Relaxed structures from a DFT study of interstitial Co in ZrSiO4 (I41/amd)

They can include metastable forms and reference structures, such as a clean host or a free molecule. Learned potentials proposed many of the starting structures, and made any amorphous part.

A periodic cell (CoO64Si16Zr16, charge -2, net moment 1 μB), relaxed in HSE06:
97
Lattice="6.6226 -6.6226 5.988 6.6226 6.6226 5.988 -6.6226 -6.6226 5.988" pbc="T T T"
O 1.324 -2.089 2.697
O -1.22 -1.711 2.695
Co 1.488 -0.107 2.663
Si 0.061 -1.497 3.715
Zr 3.313 1.712 3.793
O 3.37 -2.854 4.135
O 3.269 -0.423 4.166
O 0.009 -2.788 4.826
O -0.136 -0.427 4.981
Zr -0.029 -4.885 5.215
Si 3.324 -1.657 5.224
O 4.394 -4.776 5.536
O -4.559 -5.015 5.654
O -2.128 -4.96 5.671
O 2.026 -4.965 5.662
O 2.105 1.656 5.718
O 4.528 1.657 5.667
O 2.112 -1.657 6.301
O 4.539 -1.654 6.306
Si -3.359 -4.969 6.739
Si 3.277 -4.944 6.701
Zr -0.009 -1.636 6.73
O 5.921 -6.083 6.849
Zr 6.637 -1.726 6.755
Si 3.331 1.656 6.761
Zr 6.686 5.148 6.851
O 6.594 2.857 7.106
O -0.024 -6.17 7.151
O 6.701 -3.842 7.164
O -0.017 -3.742 7.152
O 6.618 0.417 7.175
O -3.297 -6.192 7.823
O 3.292 -6.173 7.769
O -3.335 -3.755 7.817
O 3.306 -3.746 7.794
O 3.343 0.435 7.826
O 3.316 2.87 7.831
Si 6.615 -5.247 8.148
Zr -3.265 -8.369 8.175
Zr 3.364 -8.278 8.224
Si 0.002 -4.959 8.231
Zr 3.32 -1.662 8.214
Si 6.606 1.675 8.207
O -1.174 -8.271 8.645
O 1.246 -1.664 8.63
O 5.423 -1.675 8.646
O 1.251 -8.263 8.66
O -1.2 -1.639 8.662
O 7.857 -1.649 8.668
O -1.21 -4.951 9.308
O 1.239 -4.979 9.279
O 5.42 -4.991 9.301
O 5.397 1.689 9.308
O 7.823 1.669 9.291
O 7.861 -4.776 9.45
Si 0.03 -8.255 9.733
Zr 3.359 -4.98 9.695
Si 0.039 -1.666 9.726
Si 6.631 -1.634 9.734
Zr 3.292 1.654 9.745
Zr 9.899 1.679 9.708
O 3.345 -2.885 10.119
O 3.337 -0.452 10.137
O 3.298 -9.507 10.168
O 3.339 -7.074 10.152
O 9.968 -2.834 10.158
O 9.959 -0.409 10.168
O 0.038 -2.909 10.739
O 0.004 -9.475 10.809
O 0.011 -7.048 10.809
O 6.612 -2.822 10.833
O 0.091 -0.432 10.764
O 6.62 -0.396 10.784
Zr -0.093 -11.581 11.214
Si 3.312 -8.288 11.231
Zr 0.014 -4.93 11.234
Zr 6.635 -4.934 11.218
Si 3.34 -1.677 11.2
Si 9.965 -1.627 11.243
O 2.114 -4.995 11.627
O 4.537 -4.974 11.631
O 2.087 -8.278 12.297
O 4.498 -8.315 12.338
O 2.136 -1.709 12.267
O 4.562 -1.675 12.269
O 11.154 -1.683 12.323
O 8.725 -1.643 12.292
Si 3.325 -5.017 12.696
Zr 6.647 -1.624 12.718
O 6.622 -3.724 13.145
O 6.641 -6.167 13.18
O 3.309 -6.223 13.778
O 3.365 -3.818 13.777
Zr 3.327 -8.287 14.23
Si 6.632 -4.941 14.22
O 5.403 -4.955 15.281
O 7.853 -4.925 15.28

A periodic cell (CoO64Si16Zr16, charge -3), relaxed in HSE06:
97
Lattice="6.6226 -6.6226 5.988 6.6226 6.6226 5.988 -6.6226 -6.6226 5.988" pbc="T T T"
Co 1.571 -0.208 2.5
O 1.31 -2.085 2.598
O -1.203 -1.655 2.68
Si 0.109 -1.383 3.679
Zr 3.112 1.628 3.715
O 3.365 -2.895 4.165
O 3.369 -0.454 4.169
O 0.063 -2.722 4.786
O -0.169 -0.374 4.993
Zr -0.022 -4.833 5.203
Si 3.346 -1.672 5.228
O -4.539 -5.044 5.631
O 4.428 -4.877 5.58
O 2.041 -4.964 5.658
O -2.12 -4.945 5.661
O 2.069 1.583 5.716
O 4.505 1.624 5.652
O 4.549 -1.692 6.324
O 2.129 -1.644 6.303
Si -3.355 -5.019 6.73
Si 3.279 -4.968 6.712
Zr -0.007 -1.605 6.702
Si 3.318 1.629 6.738
Zr 6.644 -1.73 6.768
Zr 6.672 5.075 6.782
O 6.174 -6.101 6.934
O -0.027 -6.143 7.148
O -0.02 -3.721 7.136
O 6.551 2.846 7.086
O 6.724 -3.8 7.181
O 6.61 0.414 7.179
O -3.233 -6.284 7.754
O 3.295 -6.193 7.779
O -3.373 -3.803 7.803
O 3.306 -3.761 7.791
O 3.341 0.426 7.831
O 3.306 2.857 7.803
Zr -3.245 -8.405 8.185
Zr 3.382 -8.292 8.223
Si -0.026 -4.933 8.233
Zr 3.325 -1.673 8.216
Si 6.603 1.677 8.199
Si 6.831 -5.146 8.3
O -1.208 -1.652 8.649
O 1.247 -1.669 8.636
O -1.144 -8.285 8.651
O 1.275 -8.257 8.673
O 5.421 -1.655 8.653
O 7.849 -1.619 8.694
O 1.22 -4.959 9.275
O 5.427 -5.015 9.303
O -1.243 -4.94 9.297
O 5.399 1.716 9.302
O 7.829 1.695 9.274
O 7.704 -4.307 9.599
Si 0.052 -8.268 9.742
Zr 3.378 -4.992 9.698
Si 0.025 -1.666 9.711
Zr 3.294 1.643 9.734
Zr 9.916 1.649 9.711
Si 6.615 -1.592 9.758
O 3.368 -2.894 10.104
O 9.962 -2.859 10.139
O 3.353 -0.462 10.138
O 3.309 -9.515 10.153
O 3.341 -7.083 10.161
O 9.951 -0.431 10.163
O 0.059 -0.432 10.747
O 0.018 -9.486 10.818
O 0.02 -7.059 10.815
O 0.01 -2.888 10.758
O 6.632 -0.325 10.775
O 6.463 -2.704 10.926
Si 3.317 -8.305 11.23
Zr -0.043 -4.949 11.204
Zr 6.597 -4.86 11.238
Si 3.347 -1.693 11.196
Si 9.949 -1.662 11.226
Zr -0.065 -11.595 11.272
O 2.077 -5.008 11.63
O 4.5 -4.971 11.634
O 2.113 -1.757 12.214
O 4.499 -8.352 12.334
O 2.093 -8.3 12.299
O 4.542 -1.674 12.291
O 8.716 -1.659 12.283
O 11.146 -1.68 12.309
Si 3.287 -5.042 12.698
Zr 6.631 -1.586 12.739
O 6.62 -6.171 13.223
O 6.621 -3.717 13.168
O 3.299 -6.257 13.775
O 3.355 -3.857 13.789
Zr 3.317 -8.327 14.235
Si 6.626 -4.935 14.244
O 5.399 -4.948 15.306
O 7.862 -4.925 15.284

A periodic cell (CoO64Si16Zr16, charge +2, net moment 1 μB), relaxed in HSE06:
97
Lattice="6.6226 -6.6226 5.988 6.6226 6.6226 5.988 -6.6226 -6.6226 5.988" pbc="T T T"
Co 1.647 0.185 1.492
O 1.226 -1.525 2.641
O -1.22 -1.724 2.654
Si -0.007 -1.636 3.734
Zr 3.365 1.668 3.764
O 3.33 -0.457 4.135
O 3.316 -2.889 4.167
O 0.05 -2.866 4.786
O -0.033 -0.419 4.807
Zr 0.019 -4.97 5.214
Si 3.306 -1.655 5.239
O 4.5 -4.985 5.645
O -2.09 -4.899 5.576
O 2.083 1.637 5.6
O 2.085 -4.986 5.662
O 4.519 1.661 5.652
O -4.589 -5.1 5.915
O 2.087 -1.652 6.308
O 4.522 -1.655 6.312
Si 3.295 -4.976 6.744
Si -3.185 -4.898 6.728
Zr -0.005 -1.667 6.734
Zr 6.611 -1.651 6.735
Si 3.282 1.647 6.707
Zr 6.494 4.848 6.684
O -0.034 -6.19 7.14
O -0.01 -3.76 7.142
O 6.498 -3.748 7.122
O 6.618 0.423 7.139
O 6.652 2.846 7.144
O 6.423 -6.205 7.191
O -3.13 -6.205 7.77
O 3.328 -6.19 7.821
O 3.304 -3.76 7.819
O -3.205 -3.748 7.839
O 3.288 0.437 7.791
O 3.276 2.859 7.79
Zr 3.287 -8.284 8.242
Si -0.002 -4.976 8.217
Si 6.479 -4.898 8.233
Zr 3.298 -1.667 8.227
Si 6.629 1.625 8.22
Zr -3.2 -8.397 8.277
O 1.225 -8.27 8.644
O -1.228 -1.655 8.649
O 7.822 -1.682 8.639
O -1.186 -8.32 8.657
O 1.206 -1.653 8.653
O 5.387 -1.677 8.66
O 7.882 -5.099 9.048
O -1.206 -4.985 9.316
O 1.209 -4.986 9.299
O 7.835 1.629 9.305
O 5.403 1.65 9.27
O 5.383 -4.898 9.385
Si 0.032 -8.294 9.733
Zr 3.273 -4.97 9.748
Si -0.013 -1.655 9.722
Si 6.613 -1.677 9.726
Zr 3.336 1.644 9.658
Zr 9.914 1.618 9.74
O 3.316 -7.082 10.146
O 9.892 -2.889 10.149
O 9.915 -0.456 10.148
O 3.259 -9.53 10.156
O 3.244 -2.867 10.174
O 3.327 -0.419 10.154
O 0.024 -9.512 10.8
O 0.001 -7.078 10.801
O -0.023 -2.889 10.794
O 6.657 -2.907 10.793
O -0.036 -0.457 10.826
O 6.601 -0.459 10.803
Zr -0.072 -11.577 11.196
Si 3.304 -8.3 11.223
Zr 0.003 -5.006 11.209
Si 9.885 -1.671 11.216
Si 3.301 -1.636 11.227
Zr 6.581 -4.978 11.292
O 2.081 -4.994 11.644
O 4.513 -4.973 11.679
O 2.094 -8.304 12.309
O 4.529 -8.299 12.289
O 4.513 -1.724 12.307
O 11.102 -1.697 12.292
O 8.692 -1.647 12.305
O 2.068 -1.526 12.32
Si 3.287 -4.997 12.729
Zr 6.629 -1.661 12.708
O 6.628 -6.186 13.158
O 6.64 -3.764 13.159
O 3.298 -6.2 13.81
O 3.264 -3.777 13.805
Zr 3.305 -8.275 14.213
Si 6.635 -4.976 14.242
O 5.397 -4.961 15.297
O 7.834 -4.985 15.349

A periodic cell (CoO64Si16Zr16, charge +2, net moment 3 μB), relaxed in HSE06 with forces of up to 0.20 eV/Å left:
97
Lattice="6.6226 -6.6226 5.988 6.6226 6.6226 5.988 -6.6226 -6.6226 5.988" pbc="T T T"
Co 1.647 0.125 1.492
O 1.217 -1.551 2.633
O -1.227 -1.728 2.652
Si -0.014 -1.644 3.731
Zr 3.371 1.671 3.76
O 3.324 -0.458 4.128
O 3.319 -2.887 4.168
O 0.045 -2.868 4.788
O -0.033 -0.423 4.798
Zr 0.017 -4.969 5.212
Si 3.304 -1.651 5.239
O 4.493 -4.976 5.637
O -2.086 -4.893 5.574
O 2.085 1.638 5.598
O 2.083 -4.985 5.66
O 4.518 1.661 5.652
O -4.579 -5.089 5.907
O 2.086 -1.652 6.307
O 4.521 -1.651 6.31
Si 3.294 -4.975 6.742
Si -3.176 -4.894 6.733
Zr -0.005 -1.665 6.734
Zr 6.613 -1.646 6.736
Si 3.281 1.646 6.708
Zr 6.471 4.835 6.68
O -0.029 -6.19 7.143
O -0.01 -3.759 7.144
O 6.498 -3.738 7.122
O 6.618 0.423 7.139
O 6.643 2.842 7.142
O 6.367 -6.19 7.184
O -3.073 -6.19 7.777
O 3.323 -6.19 7.818
O 3.304 -3.76 7.817
O -3.204 -3.738 7.839
O 3.286 0.438 7.794
O 3.276 2.858 7.791
Zr 3.283 -8.285 8.246
Si -0.001 -4.975 8.219
Si 6.47 -4.893 8.229
Zr 3.298 -1.664 8.228
Si 6.626 1.624 8.22
Zr -3.176 -8.41 8.281
O 1.228 -8.272 8.645
O 7.822 -1.68 8.64
O -1.176 -8.323 8.66
O -1.227 -1.651 8.652
O 1.208 -1.652 8.654
O 5.387 -1.673 8.66
O 7.872 -5.088 9.055
O -1.199 -4.975 9.324
O 1.211 -4.984 9.3
O 5.4 1.647 9.27
O 7.834 1.632 9.303
O 5.38 -4.892 9.387
Si 0.039 -8.293 9.736
Si -0.01 -1.652 9.723
Si 6.612 -1.675 9.726
Zr 3.332 1.645 9.664
Zr 9.912 1.618 9.737
Zr 3.274 -4.97 9.751
O 3.315 -7.08 10.146
O 9.89 -2.887 10.146
O 9.912 -0.454 10.148
O 3.261 -9.528 10.157
O 3.25 -2.868 10.172
O 3.327 -0.422 10.162
O 0.026 -9.51 10.803
O 0.004 -7.077 10.8
O -0.026 -2.887 10.794
O 6.656 -2.904 10.793
O -0.03 -0.458 10.833
O 6.602 -0.458 10.804
Zr -0.076 -11.573 11.198
Si 3.304 -8.297 11.223
Zr 0.006 -5.006 11.21
Si 9.877 -1.67 11.213
Si 3.307 -1.644 11.229
Zr 6.585 -4.978 11.287
O 2.082 -4.991 11.647
O 4.517 -4.976 11.68
O 2.094 -8.302 12.308
O 4.53 -8.295 12.288
O 4.52 -1.728 12.308
O 11.092 -1.7 12.29
O 2.077 -1.551 12.327
O 8.689 -1.649 12.305
Si 3.291 -4.999 12.729
Zr 6.632 -1.662 12.707
O 6.631 -6.186 13.156
O 6.641 -3.764 13.158
O 3.298 -6.2 13.81
O 3.273 -3.78 13.806
Zr 3.305 -8.27 14.209
Si 6.635 -4.977 14.24
O 5.398 -4.962 15.297
O 7.832 -4.984 15.35

A periodic cell (CoO64Si16Zr16, charge +4, net moment 1 μB), relaxed in DD-RSH-CAM with forces of up to 0.13 eV/Å left:
97
Lattice="6.6226 -6.6226 5.988 6.6226 6.6226 5.988 -6.6226 -6.6226 5.988" pbc="T T T"
Co 1.649 0.172 1.497
O -1.201 -1.711 2.648
O 1.252 -1.384 2.637
Si 0.003 -1.592 3.727
Zr 3.408 1.658 3.771
O 3.374 -0.469 4.146
O 3.342 -2.888 4.178
O 0.104 -2.83 4.765
O -0.035 -0.414 4.84
Zr 0.023 -4.963 5.203
Si 3.354 -1.656 5.242
O -2.132 -4.898 5.556
O 2.087 1.632 5.568
O 4.513 1.661 5.635
O 2.089 -4.972 5.666
O 4.483 -5.003 5.654
O -4.642 -5.183 6.102
O 2.145 -1.654 6.318
O 4.538 -1.662 6.328
Zr 6.439 4.817 6.638
Si -3.17 -4.897 6.745
Zr 0.151 -1.668 6.737
Si 3.276 1.644 6.68
Si 3.287 -4.972 6.755
Zr 6.585 -1.655 6.752
O -0.032 -6.17 7.132
O -0.012 -3.754 7.124
O 6.443 -3.764 7.115
O 6.629 0.427 7.139
O 6.666 2.845 7.14
O 6.466 -6.232 7.177
O -3.167 -6.207 7.792
O 3.328 -6.179 7.829
O 3.311 -3.765 7.837
O -3.127 -3.712 7.802
O 3.291 0.441 7.767
O 3.284 2.848 7.764
Zr 3.281 -8.274 8.21
Si 0.01 -4.965 8.208
Si 6.463 -4.908 8.212
Si 6.648 1.625 8.212
Zr -3.146 -8.433 8.31
Zr 3.325 -1.669 8.258
O 1.231 -8.27 8.648
O -1.228 -1.66 8.593
O 1.203 -1.658 8.649
O -1.162 -8.316 8.663
O 5.387 -1.675 8.68
O 7.8 -1.703 8.662
O 7.94 -5.175 8.859
O -1.191 -4.994 9.302
O 1.209 -4.97 9.295
O 7.841 1.622 9.303
O 5.429 1.659 9.264
O 5.427 -4.919 9.403
Zr 3.37 1.626 9.589
Si 0.048 -8.298 9.74
Si -0.041 -1.657 9.693
Si 6.596 -1.681 9.749
Zr 3.272 -4.934 9.754
Zr 9.911 1.611 9.755
O 3.209 -9.55 10.142
O 9.875 -2.886 10.149
O 3.277 -7.08 10.155
O 3.217 -2.833 10.216
O 9.886 -0.472 10.154
O 3.325 -0.405 10.15
O 0.037 -9.509 10.805
O 0.024 -7.093 10.808
O -0.049 -2.883 10.774
O 6.642 -2.902 10.816
O -0.08 -0.474 10.803
O 6.597 -0.465 10.816
Si 3.147 -8.316 11.143
Zr -0.104 -11.579 11.191
Zr 0.014 -5.019 11.2
Si 9.855 -1.679 11.22
Si 3.283 -1.59 11.247
Zr 6.549 -4.965 11.355
O 2.084 -4.99 11.646
O 4.493 -4.987 11.687
O 4.538 -8.304 12.151
O 2.101 -8.336 12.34
O 4.478 -1.708 12.334
O 8.683 -1.653 12.314
O 11.069 -1.696 12.287
O 2.04 -1.389 12.339
Si 3.274 -5.008 12.737
Zr 6.622 -1.648 12.715
O 6.638 -6.184 13.18
O 6.633 -3.776 13.183
O 3.312 -6.23 13.79
O 3.256 -3.798 13.817
Zr 3.259 -8.274 14.295
Si 6.642 -4.98 14.268
O 5.402 -4.962 15.309
O 7.834 -4.99 15.376

A periodic cell (CoO64Si16Zr16, charge +4, net moment 5 μB), relaxed in DD-RSH-CAM with forces of up to 0.30 eV/Å left:
97
Lattice="6.6226 -6.6226 5.988 6.6226 6.6226 5.988 -6.6226 -6.6226 5.988" pbc="T T T"
Co 1.64 0.166 1.536
O -1.206 -1.719 2.648
O 1.225 -1.403 2.633
Si -0.013 -1.606 3.737
Zr 3.411 1.667 3.784
O 3.362 -0.473 4.134
O 3.342 -2.887 4.172
O 0.097 -2.841 4.771
O -0.044 -0.419 4.838
Zr 0.026 -4.971 5.205
Si 3.352 -1.655 5.238
O 4.476 -4.989 5.643
O -2.119 -4.882 5.55
O 2.092 1.627 5.581
O 4.519 1.657 5.641
O 2.086 -4.974 5.666
O -4.616 -5.195 6.074
O 2.141 -1.654 6.311
O 4.541 -1.655 6.32
Zr 6.425 4.808 6.628
Si -3.151 -4.884 6.743
Zr 0.148 -1.667 6.741
Zr 6.594 -1.651 6.748
Si 3.282 1.641 6.689
Si 3.285 -4.974 6.752
O -0.039 -6.171 7.136
O -0.016 -3.752 7.129
O 6.459 -3.746 7.119
O 6.627 0.428 7.136
O 6.661 2.844 7.137
O 6.414 -6.193 7.175
O -3.12 -6.166 7.803
O 3.33 -6.182 7.823
O 3.312 -3.764 7.83
O -3.138 -3.693 7.795
O 3.294 0.436 7.775
O 3.283 2.847 7.769
Zr 3.28 -8.277 8.21
Si 0.008 -4.965 8.209
Si 6.442 -4.887 8.221
Si 6.642 1.625 8.211
Zr -3.118 -8.455 8.3
Zr 3.325 -1.672 8.25
O 1.233 -8.269 8.646
O -1.23 -1.65 8.597
O -1.153 -8.324 8.664
O 1.206 -1.657 8.653
O 5.388 -1.673 8.676
O 7.8 -1.69 8.662
O 7.894 -5.147 8.943
O -1.186 -4.98 9.314
O 1.21 -4.971 9.292
O 7.838 1.625 9.3
O 5.424 1.655 9.261
O 5.399 -4.898 9.405
Zr 3.362 1.625 9.598
Si 0.056 -8.299 9.742
Si -0.04 -1.654 9.694
Si 6.597 -1.677 9.747
Zr 3.268 -4.944 9.752
Zr 9.906 1.608 9.755
O 3.203 -9.552 10.139
O 9.874 -2.882 10.149
O 3.283 -7.083 10.151
O 3.231 -2.846 10.199
O 9.887 -0.472 10.157
O 3.325 -0.415 10.157
O 0.042 -9.509 10.804
O 0.026 -7.091 10.805
O -0.051 -2.885 10.771
O 6.644 -2.897 10.813
O -0.067 -0.474 10.809
O 6.593 -0.463 10.814
Si 3.149 -8.318 11.139
Zr -0.112 -11.573 11.187
Zr 0.02 -5.02 11.199
Si 9.853 -1.679 11.222
Si 3.287 -1.614 11.242
Zr 6.56 -4.961 11.337
O 2.089 -4.989 11.647
O 4.501 -4.99 11.688
O 4.54 -8.306 12.146
O 2.105 -8.327 12.337
O 4.489 -1.72 12.327
O 8.682 -1.654 12.313
O 11.067 -1.704 12.285
O 2.06 -1.459 12.347
Si 3.283 -5.015 12.734
Zr 6.628 -1.647 12.708
O 6.641 -6.184 13.174
O 6.638 -3.775 13.177
O 3.313 -6.231 13.792
O 3.265 -3.806 13.818
Zr 3.251 -8.268 14.292
Si 6.642 -4.98 14.262
O 5.4 -4.964 15.305
O 7.832 -4.996 15.372

A periodic cell (CoO64Si16Zr16, charge +2, net moment 3 μB), relaxed in DD-RSH-CAM with forces of up to 0.12 eV/Å left:
97
Lattice="6.6226 -6.6226 5.988 6.6226 6.6226 5.988 -6.6226 -6.6226 5.988" pbc="T T T"
Co 1.647 0.131 1.493
O 1.202 -1.539 2.629
O -1.224 -1.724 2.651
Si -0.015 -1.638 3.73
Zr 3.374 1.673 3.764
O 3.326 -0.472 4.127
O 3.324 -2.883 4.166
O 0.041 -2.858 4.785
O -0.035 -0.427 4.799
Zr 0.018 -4.967 5.213
Si 3.305 -1.655 5.239
O 4.484 -4.975 5.637
O -2.087 -4.889 5.577
O 2.092 1.639 5.602
O 2.089 -4.985 5.66
O 4.512 1.656 5.651
O -4.565 -5.087 5.909
O 2.093 -1.655 6.306
O 4.513 -1.652 6.31
Si 3.292 -4.975 6.742
Si -3.172 -4.893 6.733
Zr -0.006 -1.665 6.733
Zr 6.61 -1.652 6.737
Si 3.283 1.645 6.71
Zr 6.456 4.824 6.676
O -0.026 -6.184 7.144
O -0.008 -3.766 7.145
O 6.5 -3.742 7.124
O 6.619 0.428 7.139
O 6.633 2.833 7.141
O 6.381 -6.171 7.177
O -3.088 -6.171 7.784
O 3.32 -6.183 7.817
O 3.302 -3.766 7.817
O -3.207 -3.742 7.837
O 3.288 0.445 7.795
O 3.28 2.851 7.791
Zr 3.279 -8.283 8.249
Si 0.002 -4.975 8.219
Si 6.466 -4.893 8.228
Zr 3.298 -1.665 8.228
Si 6.623 1.621 8.221
Zr -3.162 -8.421 8.284
O 1.222 -8.273 8.646
O 7.815 -1.675 8.64
O -1.17 -8.327 8.661
O -1.22 -1.652 8.652
O 1.2 -1.656 8.655
O 5.394 -1.673 8.66
O 7.858 -5.087 9.052
O -1.19 -4.974 9.324
O 1.206 -4.985 9.3
O 5.407 1.645 9.271
O 7.826 1.633 9.301
O 5.381 -4.889 9.384
Si 0.04 -8.297 9.737
Zr 3.274 -4.967 9.749
Si -0.011 -1.655 9.723
Si 6.612 -1.674 9.725
Zr 3.333 1.645 9.665
Zr 9.911 1.61 9.74
O 3.311 -7.087 10.147
O 9.893 -2.883 10.147
O 3.263 -9.517 10.155
O 3.253 -2.858 10.176
O 9.91 -0.463 10.15
O 3.33 -0.426 10.161
O 0.023 -9.506 10.801
O 0.006 -7.086 10.798
O -0.03 -2.884 10.796
O 6.653 -2.894 10.794
O -0.033 -0.471 10.834
O 6.606 -0.464 10.802
Zr -0.08 -11.571 11.195
Si 3.304 -8.297 11.224
Zr 0.007 -5.014 11.207
Si 9.876 -1.674 11.212
Si 3.309 -1.638 11.231
Zr 6.582 -4.978 11.286
O 2.09 -4.989 11.649
O 4.51 -4.978 11.678
O 2.101 -8.297 12.308
O 4.522 -8.296 12.288
O 4.517 -1.724 12.309
O 8.695 -1.651 12.303
O 11.086 -1.704 12.289
O 2.092 -1.539 12.332
Si 3.293 -5.001 12.729
Zr 6.636 -1.66 12.702
O 6.628 -6.179 13.154
O 6.637 -3.771 13.157
O 3.297 -6.195 13.81
O 3.283 -3.789 13.808
Zr 3.307 -8.274 14.21
Si 6.633 -4.977 14.239
O 5.405 -4.966 15.297
O 7.824 -4.984 15.346

A periodic cell (CoO64Si16Zr16, charge +1, net moment 2 μB), relaxed in DD-RSH-CAM:
97
Lattice="6.6226 -6.6226 5.988 6.6226 6.6226 5.988 -6.6226 -6.6226 5.988" pbc="T T T"
Co 1.655 0.07 1.512
O -1.216 -1.689 2.678
O 1.216 -1.624 2.679
Si -0.008 -1.644 3.756
Zr 3.358 1.685 3.77
O 3.33 -2.859 4.184
O 3.325 -0.442 4.157
O 0.024 -2.851 4.826
O -0.022 -0.425 4.818
Zr 0.02 -4.952 5.239
Si 3.313 -1.636 5.254
O -2.074 -4.874 5.618
O 2.102 1.661 5.64
O 2.099 -4.964 5.673
O 4.5 -4.942 5.652
O 4.516 1.67 5.67
O -4.521 -5.035 5.808
O 2.101 -1.636 6.323
O 4.521 -1.633 6.328
Si -3.201 -4.887 6.748
Zr 6.623 -1.63 6.748
Si 3.297 1.665 6.739
Zr 6.527 4.895 6.713
Si 3.305 -4.954 6.751
Zr 0 -1.646 6.751
O -0.011 -6.162 7.167
O 6.38 -6.131 7.183
O 0.003 -3.744 7.172
O 6.569 -3.719 7.151
O 6.625 0.45 7.162
O 6.624 2.854 7.156
O 3.322 -6.162 7.827
O -3.069 -6.131 7.81
O -3.259 -3.719 7.844
O 3.308 -3.744 7.822
O 3.3 0.461 7.82
O 3.293 2.871 7.818
Si 0.006 -4.954 8.243
Si 6.511 -4.887 8.247
Zr 3.31 -1.646 8.243
Si 6.624 1.651 8.239
Zr -3.216 -8.35 8.281
Zr 3.299 -8.266 8.256
O -1.173 -8.294 8.67
O 1.227 -8.258 8.666
O 5.409 -1.651 8.672
O -1.21 -1.633 8.668
O 1.209 -1.636 8.671
O 7.827 -1.642 8.662
O 7.832 -5.036 9.187
O 1.213 -4.963 9.32
O -1.189 -4.941 9.342
O 5.411 1.662 9.299
O 7.831 1.661 9.317
O 5.384 -4.873 9.376
Si 0.031 -8.272 9.747
Si -0.002 -1.637 9.741
Si 6.622 -1.649 9.742
Zr 3.325 1.664 9.718
Zr 9.927 1.65 9.749
Zr 3.29 -4.953 9.757
O 3.282 -9.489 10.171
O 3.32 -7.062 10.163
O 3.286 -2.85 10.168
O 9.912 -2.858 10.166
O 3.333 -0.425 10.175
O 9.926 -0.438 10.167
O 0.021 -9.481 10.816
O 0.008 -7.061 10.814
O -0.019 -2.859 10.811
O 6.653 -2.866 10.811
O -0.014 -0.441 10.837
O 6.614 -0.44 10.819
Zr -0.046 -11.56 11.222
Si 3.311 -8.271 11.24
Zr 0.009 -4.974 11.232
Si 3.318 -1.644 11.239
Si 9.903 -1.649 11.235
Zr 6.608 -4.959 11.265
O 2.103 -4.962 11.666
O 4.522 -4.961 11.683
O 2.106 -8.265 12.32
O 4.525 -8.273 12.31
O 4.527 -1.689 12.315
O 11.107 -1.672 12.313
O 2.095 -1.623 12.316
O 8.707 -1.634 12.317
Si 3.31 -4.972 12.743
Zr 6.634 -1.643 12.728
O 6.634 -6.162 13.162
O 6.641 -3.752 13.163
O 3.308 -6.173 13.82
O 3.309 -3.768 13.826
Zr 3.311 -8.253 14.231
Si 6.636 -4.957 14.243
O 5.418 -4.952 15.312
O 7.832 -4.961 15.341

A periodic cell (CoO64Si16Zr16, net moment 1 μB), relaxed in DD-RSH-CAM with forces of up to 0.16 eV/Å left:
97
Lattice="6.6226 -6.6226 5.988 6.6226 6.6226 5.988 -6.6226 -6.6226 5.988" pbc="T T T"
O 1.211 -1.612 2.648
O -1.228 -1.705 2.672
Si -0.007 -1.647 3.731
Zr 3.311 1.675 3.803
O 3.303 -2.869 4.155
O 3.305 -0.452 4.156
O 0.025 -2.863 4.8
O 0.004 -0.443 4.808
Zr 0.003 -4.963 5.23
Si 3.306 -1.657 5.237
O -2.093 -4.923 5.642
O 4.461 -4.93 5.604
O -4.517 -5.043 5.699
O 2.076 -4.978 5.663
O 2.12 1.633 5.706
O 4.525 1.645 5.669
O 2.104 -1.661 6.313
O 4.517 -1.665 6.306
Si 3.294 -4.974 6.727
Si -3.264 -4.917 6.738
Zr -0.002 -1.654 6.718
Zr 6.618 -1.696 6.748
Zr 6.506 4.887 6.669
Si 3.329 1.639 6.761
O 6.247 -6.179 7.044
O 6.61 -3.767 7.146
O 6.613 2.81 7.136
O -0.018 -6.178 7.156
O -0.005 -3.761 7.154
O 6.623 0.405 7.16
Co -5.118 -6.572 7.272
O -3.222 -6.17 7.8
O 3.305 -6.189 7.794
O 3.317 -3.772 7.805
O -3.286 -3.742 7.825
O 3.332 0.429 7.832
O 3.315 2.849 7.832
Zr 3.298 -8.29 8.236
Si 0.002 -4.969 8.234
Si 6.72 -4.992 8.24
Zr 3.312 -1.675 8.227
Si 6.613 1.619 8.224
Zr -3.257 -8.354 8.257
O -1.218 -1.665 8.626
O 1.211 -1.684 8.639
O -1.198 -8.298 8.667
O 1.214 -8.286 8.658
O 5.405 -1.666 8.654
O 7.823 -1.673 8.672
O -1.205 -4.978 9.314
O 1.22 -4.983 9.3
O 5.457 -4.994 9.307
O 5.409 1.64 9.303
O 7.827 1.647 9.295
O 7.825 -4.726 9.491
Si 0.015 -8.294 9.737
Zr 3.356 -4.986 9.708
Si -0.009 -1.679 9.697
Si 6.606 -1.653 9.738
Zr 3.308 1.638 9.727
Zr 9.909 1.639 9.724
O 3.308 -7.088 10.141
O 3.325 -2.885 10.144
O 9.908 -0.449 10.15
O 3.277 -9.509 10.163
O 9.929 -2.863 10.153
O 3.318 -0.465 10.163
O -0.001 -9.506 10.802
O 0.008 -7.089 10.807
O -0.037 -2.897 10.766
O -0.017 -0.472 10.761
O 6.609 -0.426 10.794
O 6.559 -2.823 10.852
Zr -0.082 -11.601 11.216
Si 3.304 -8.29 11.225
Zr 0.013 -4.999 11.215
Zr 6.628 -4.94 11.231
Si 3.326 -1.684 11.221
Si 9.878 -1.659 11.22
O 2.104 -4.983 11.639
O 4.515 -4.979 11.638
O 2.102 -8.289 12.309
O 4.519 -8.287 12.287
O 2.108 -1.696 12.293
O 4.515 -1.674 12.319
O 8.675 -1.659 12.293
O 11.062 -1.691 12.304
Si 3.31 -4.991 12.71
Zr 6.612 -1.652 12.722
O 6.626 -6.189 13.154
O 6.621 -3.763 13.161
O 3.306 -6.192 13.792
O 3.319 -3.788 13.798
Zr 3.303 -8.279 14.218
Si 6.626 -4.98 14.224
O 5.402 -4.974 15.29
O 7.826 -4.982 15.309
